Crystal; Symmetry; System; experiment; Functional; Remark; Result
ordered Cs1.25K0.75S0.5Se0.5; Cm, no. 8; +2.4% uniaxial strain along [100], other dimensions held; -; MS0; -; computed Eg 2.42 eV
Zn2SeS; P-4m2; 4 + 4 superlattice; -; DFT-PBEsol; doubtful; average lattice thermal conductivity at 300 K 13.29 W/m-K
ordered In0.2Ga0.4Al0.4N; R3m, no. 160; -; -; TM; -; volume 11.8 Å³ per atom
GaB2; P6/mmm, no. 191; on the lattice of AlB2; -; rVV10; -; density of electronic states g(E) within roughly 0.2 eV on either side of the Fermi level 0.141 states/eV per atom
YHfCu; P4/nmm; -; -; DFT-r2SCAN; -; "ρ 8.251 g cm⁻³; mean NN distance 2.680 Å; a 4.476 Å; lattice parameter c 6.648 Å; average Hf-site bond length (4 nearest neighbors) 2.667 Å"
TiVP; P-62m, no. 189; -; -; HISS; -; density of electronic states g(E) within roughly 0.2 eV on either side of the Fermi level 0.869 states/eV per atom
hexagonal gallium mononitride; -; -; -; DFT-PBEsol; -; maximum phonon frequency at Γ (simulation cell) 679.5 cm-1
manganese monogermanide; P6/mmm, no. 191; -; MnGe (cubic B20 (FeSi type), P213): saturation moment per atom 1 μB (ceramic, high-field magnetisation); optB88-vdW+SOC; -; net magnetization 0.97 μ_B/atom
calcium difluoride; Fm-3m, no. 225; -; exciton binding energy 1 eV (single crystal, from exciton peak to conduction band bottom, spectra accuracy about 0.6 eV, X-ray emission/quantum yield spectra), refractive index 1.434 (average index); HSE06+BSE; -; "binding energy of the lowest Q = 0 exciton 1.317 eV; optical gap (lowest bright exciton) 8.325 eV; n(589 nm) with excitonic effects 1.576"
LaYTa2O8; P2; +2.4% biaxial strain in the (001) plane; -; DFT-r2SCAN; without LO-TO splitting; top zone-centre optical mode 785 cm-1
lithium indium disulfide; P3m1, no. 156; -; -; HSEsol; -; effective mass of electrons 0.54 m0
MgPt2Al; P4/mmm, no. 123; -; -; DFT (LDA); -; "density of electronic states g(E) within roughly 0.2 eV on either side of the Fermi level 0.274 states/eV per atom; mean Fermi speed 7.261 10⁵ m/s"
V4C2AsSe; P-6m2, no. 187; -; -; DFT-r2SCAN; -; density of electronic states g(E) within roughly 0.2 eV on either side of the Fermi level 0.652 states/eV per atom
Ga3Al2N5; I-4m2; at 2 GPa; -; mBEEF; -; volume 10.8 Å³ per atom
ordered Zn0.8Hg0.2Te; R3m, no. 160; -; -; DFT-r2SCAN; -; formation energy per atom -0.48 eV/atom
K2Na2HfTe4; C222, no. 21; -; -; DFT-r2SCAN; -; volume 42.1 Å³ per atom